Calculated properties

caesium telluride (Pbcm); DFT-r2SCAN; magnetic moment: 0.0 μB per atom
Ti2WB6 (P6/mmm); DFT-r2SCAN; magnetic moment: 0.0 μB per atom
LaRhBi (F-43m); DFT-r2SCAN; magnetic moment: 0.1 μB per atom
MnCrTe2I (Pnma); r²SCAN+rVV10; magnetic moment: 1.6 μB per atom
CsVF3 (P63/mmc); DFT-HSE06; magnetic moment: 0.0 μB per atom
NiBe4B (R3m); DFT-r2SCAN; magnetic moment: 0.0 μB per atom
CrVMoO7 (P-1); r²SCAN+U; magnetic moment: 0.0 μB per atom
michenerite (BiPdTe); DFT-PBE; magnetic moment: 0.0 μB per atom
Tl4SnTe2Se (I4/mcm); DFT-PBE; magnetic moment: 0.0 μB per atom
AcCuCl4 (P4/nbm); r²SCAN+rVV10; magnetic moment: 0.0 μB per atom
Zr3Pd3BeSb2 (P3m1); DFT-r2SCAN; magnetic moment: 0.0 μB per atom
ZnCo4Fe3O8 (R-3m); DFT-r2SCAN; magnetic moment: 0.2 μB per atom
Li3Fe(PO4)2 (C2/m); r²SCAN+U; magnetic moment: 0.0 μB per atom
Ag2SrTa2O7 (C2/m); DFT-r2SCAN; magnetic moment: 0.0 μB per atom
Rb2AgAuF8 (Fmmm); DFT-r2SCAN; magnetic moment: 0.0 μB per atom
Ba2TiVO6 (I4mm); r²SCAN+U; magnetic moment: 0.0 μB per atom
Mn7O12 (P-1); r²SCAN+U; magnetic moment: 1.3 μB per atom
Li2HfN2 (P42/nnm); DFT-r2SCAN; magnetic moment: 0.0 μB per atom
orthorhombic perovskite dysprosium cobaltate; DFT-r2SCAN (remark: 4f moments left out); magnetic moment: 0.0 μB per atom
KPbLuF6 (P-6); DFT-PBE; magnetic moment: 0.0 μB per atom
K2Sc2GeSe5 (R3m); r²SCAN+rVV10; magnetic moment: 0.0 μB per atom
TmNi4In (F-43m); DFT-PBEsol (remark: 4f moments left out); magnetic moment: 0.0 μB per atom
Cu3(NH3)4Br4 (I4/m); DFT-r2SCAN (remark: the magnetic order is undecided); magnetic moment: 0.0 μB per atom
UAsS (P4/nmm); DFT-PBE; magnetic moment: 0.8 μB per atom; vs measured: saturation moment per atom 0.39 μB (4.2 K, spontaneous moment from easy-axis magnetisation)
Na3MgHP2O8 (P-1); DFT-r2SCAN; magnetic moment: 0.0 μB per atom
Ba2NiTeO6 (R-3m); DFT-PBE; magnetic moment: 0.0 μB per atom
rhombohedral silver antimony ditelluride; DFT-PBE; magnetic moment: 0.0 μB per atom
Cu2O(PO4) (C2/c); DFT-r2SCAN; magnetic moment: 0.1 μB per atom
ScPt2B (P6222); DFT-r2SCAN; magnetic moment: 0.0 μB per atom
CsNiInF6 (F-43m); r²SCAN+U; magnetic moment: 0.0 μB per atom
Bi2CdMnO6 (R3); r²SCAN+rVV10; magnetic moment: 0.0 μB per atom
CaY3N3 (Pm-3m); DFT-r2SCAN; magnetic moment: 0.0 μB per atom